{"compound": "AlInS₃", "space_group": "Cm", "system": "-3% axial strain in the [010] direction", "method": "B3LYP", "calculated min. direct gap [eV]": 3.034}
{"compound": "ordered Cd₀.₅Mg₀.₅Te", "space_group": "P3m1", "method": "GW (G₀W₀@PBE)", "calculated min. direct gap [eV]": 2.061}
{"compound": "SnMgO₂", "space_group": "P4mm", "method": "HSE06@PBE", "calculated min. direct gap [eV]": 2.794}
{"compound": "Zn₂MgSSe₂", "space_group": "P3m1", "system": "same cell size and shape as CdZn₂SSe₂", "method": "r²SCAN", "calculated min. direct gap [eV]": 2.118}
{"compound": "HfZrS4", "space_group": "Pmmn", "method": "PW91", "calculated min. direct gap [eV]": 0.772}
{"compound": "Al₂ZnO₄ spinel", "method": "HSE06@PBE", "calculated min. direct gap [eV]": 5.915}
{"compound": "Ca4NSbBr2", "space_group": "I-4m2", "system": "at 1 GPa", "method": "PBE0@PBE", "calculated min. direct gap [eV]": 3.113}
{"compound": "HfSnSSe3", "space_group": "P3m1", "system": "+2% biaxial strain in the (0001) plane, other dimensions held", "method": "PBE0", "calculated min. direct gap [eV]": 2.622}
{"compound": "ZnCdSeTe", "space_group": "Pmm2", "system": "-2% uniaxial strain along [010]", "method": "HSEsol", "calculated min. direct gap [eV]": 1.427}
{"compound": "alpha-quartz SiO₂", "method": "r²SCAN", "calculated min. direct gap [eV]": 6.527, "observed": "SiO2 (P42/mnm): optical gap 8.75 eV (single crystal, 290 K, optical absorption threshold)"}
{"compound": "ordered Hf₀.₅Zr₀.₅GeO₄", "space_group": "Pmmm", "system": "+2% (001) biaxial strain, out-of-plane dimension fixed", "method": "PBE", "calculated min. direct gap [eV]": 0.602}
{"compound": "Zn₂MgO₃", "space_group": "Cmc2₁", "system": "Cmc21 configuration, 56% heteroatomic pairs", "method": "RPBE", "calculated min. direct gap [eV]": 1.685, "observed": "Zn2MgO3 (alloy, P63mc): band gap 3.99 eV (film, optical transmission)"}